Simulation summary

formula & space group & method & modulus of rigidity [GPa] & Young's modulus E [GPa] & experiment \\
\hline
orthorhombic K2 O1 S3 U1 & Immm, No. 71 & r²SCAN & 18 & 47 & - \\
orthorhombic N2 Nb1 Sm1 & Pnma, No. 62 & r²SCAN & 129 & 325 & - \\
tetragonal Cr1 Rh1 Ti2 & P4/mmm, No. 123 & r²SCAN & 89 & 227 & - \\
hexagonal Na1 S4 Sc3 & P6$_3$/mmc, No. 194 & r²SCAN & 38 & 98 & - \\
hexagonal ytterbium disilicide & P6/mmm, No. 191 & r²SCAN & 40 & 103 & - \\
rhombohedral O8 Rb2 Se2 Sn1 & R$\bar{3}$m, No. 166 & r²SCAN & 21 & 54 & - \\
tetragonal C1 Ge2 Mo2 Th1 & P4/mmm, No. 123 & r²SCAN & 98 & 250 & - \\
Sc5Sb2 & C2/c & r2SCAN+rVV10 & 28 & 74 & - \\
tetragonal N5 Sc4 Ta1 & I4/m, No. 87 & r²SCAN & 186 & 444 & - \\
monoclinic vanadyl arsenate & P2$_1$/c, No. 14 & r²SCAN & 42 & 97 & - \\
tetragonal Hf1 In1 & P4/mmm, No. 123 & r2SCAN+rVV10 & 63 & 158 & - \\
monoclinic Bi16 Mg1 Ni7 O48 & C2/m, No. 12 & r2SCAN+U & 67 & 174 & - \\
tetragonal Sn1 Te4 Y5 & I4/m, No. 87 & r²SCAN & 33 & 84 & - \\
tetragonal Cu4 Si3 Y1 & P4/mmm, No. 123 & r²SCAN & 65 & 166 & - \\
monoclinic B4 Er2 Ni5 & C2/m, No. 12 & r²SCAN & 83 & 214 & - \\
hexagonal Al3 C4 Zr2 & P6$_3$/mmc, No. 194 & GGA-PBEsol & 156 & 372 & Al3 C4 Zr2 (P63mc): shear modulus 152 GPa (ceramic), Young's modulus 362 GPa (ceramic) \\
kappa-Hf$_9$Mo$_4$Fe & - & r²SCAN & 48 & 130 & - \\
Na5TlF8 & I-4 & r2SCAN+rVV10 & 25 & 65 & - \\
orthorhombic Ga1 Li4 Pd3 & Immm, No. 71 & r²SCAN & 28 & 73 & - \\
tetragonal Ag1 Cd1 In1 Mg1 Te4 & I$\bar{4}$, No. 82 & r2SCAN+rVV10 & 13 & 36 & - \\
tetragonal Ga5 Pt1 Tm1 & P4/mmm, No. 123 & r²SCAN & 42 & 110 & - \\
Sc2ZnN & P63/mmc & r²SCAN & 54 & 138 & - \\
Sc2ZrO & Cmmm & r²SCAN & 59 & 149 & - \\
hexagonal Hf3 N4 Sr1 & P6$_3$/mmc, No. 194 & r²SCAN & 147 & 358 & - \\
hexagonal B1 Gd1 Ni4 & P6/mmm, No. 191 & r²SCAN & 82 & 212 & - \\
Sr2CuTeO6 & I4/m & r2SCAN+U & 55 & 146 & - \\
orthorhombic ordered Ba$_{0.5}$Ca$_{0.5}$Sn & Pmmn, No. 59 & r²SCAN & 20 & 50 & - \\
orthorhombic Ag2 Sn3 Sr3 & Cmcm, No. 63 & r2SCAN+rVV10 & 28 & 70 & - \\
baddeleyite-type hafnium oxide & - & r²SCAN & 103 & 265 & shear modulus 109.2 GPa (powder, sonic resonance at room temperature), Young's modulus 240 GPa (monoclinic, 298 K) \\
rock-salt lanthanum monoselenide & - & GGA-PBEsol & 34 & 90 & - \\
tetragonal Ge1 Lu1 Nb1 & P4/nmm, No. 129 & r2SCAN+rVV10 & 55 & 143 & - \\
rhombohedral N1 S1 Y2 & R$\bar{3}$m, No. 166 & r²SCAN & 84 & 207 & - \\